Calculated properties

| compound | space group | case | theory | remark | result | expt. |
|---|---|---|---|---|---|---|
| cubic K2PtI6 | - | - | HSE06 hybrid DFT | - | calculated smallest direct band-gap energy Eg,dir 0.99 eV | K2PtI6 (P4/mnc): band gap 1.36 eV (powder) |
| Bi1 Cl2 F2 Rb1 | P2_1/m | - | r²SCAN+rVV10 | - | formation energy from the elements -2.22 eV atom⁻¹ | - |
| Cl2 Zn1 | I-42d | - | DD-r²SCANH with spin-orbit coupling | - | calculated energy band gap 7.31 eV | - |
| Cl1 I2 K1 | P2/m | gap: HSE06, wavelength: 589, thickness: 500 | r²SCAN+rVV10 with independent particles and HSE06's gap | - | electronic contribution to the relative permittivity at the independent-particle level 4.37 | - |
| Bi1 S2 Ti1 | R-3m | - | r²SCAN, for the best-conducting or the mean polarisation | above a zero of ε1 at 3.42 eV that is too damped to count | first plasmon energy Ep (best-conducting or mean polarisation) 7.52 eV | - |
| N5 Si2 Ti2 | P-3m1 | - | r²SCAN+rVV10 | - | magnetic moment 0.00 Bohr magnetons per atom | - |
| B2 Hf3 O12 Sr3 | P-62m | - | r2SCAN meta-GGA | - | volume per atom 13.5 Å³/atom | - |
| La2 O4 Se1 Th1 | P4/mmm | temperature: 300 | Boltzmann equation in PET-MAD (on a structure that the potential relaxed and DFT didn't) | - | phonon mean-free-path at a normalised accumulated thermal conductivity of 0.5 at 300 K (Peierls–Boltzmann equation, ML interatomic potential) 15.3 nm | - |
| Cu2 Se4 W1 | I-42m | - | r²SCAN+rVV10 | - | highest hole effective mass in any crystal direction 2.51 m_0; splitting between the top two valence bands at the VBM 0.03 eV; minimum CB to CB+1 separation ΔE_min around the CBM 0.00 eV; closest approach in energy of the top valence band to the next lower band around the VBM 0.00 eV; average effective mass of the heavier carrier 1.68 m_0 | - |
| Si2 Th1 | P6/mmm | - | r²SCAN+rVV10 | - | volume per atom 20.3 Å³/atom | volume 20.38 Å³/atom (diffraction) |
| Nb12SnGeSb2 | Fm-3 | - | r2SCAN meta-GGA | - | modulus of rigidity 68 GPa; elastic modulus 182 GPa | - |
| P3 Pd2 Pt2 Sr2 | I-4m2 | - | r2SCAN meta-GGA | - | magnetic moment 0.00 Bohr magnetons per atom | - |
| Cl3 Nb1 O1 | Imm2 | - | HSE06 hybrid DFT | - | calculated smallest direct band-gap energy Eg,dir 3.85 eV | - |
| Au1 C16 Hg1 K3 | P-6m2 | - | r²SCAN, for the best-conducting or the mean polarisation | - | first plasmon energy Ep (best-conducting or mean polarisation) 1.87 eV | - |
| In2 Li1 Pt1 | Fm-3m | - | DFT (PBEsol) | - | square-wire resistivity ρ (w = 8 nm, T = 300 K) 23.2 uOhm cm | - |
| As2 Zr1 | Pnma | - | r2SCAN meta-GGA | - | volume per atom 19.2 Å³/atom | volume 18.87 Å³/atom (diffraction) |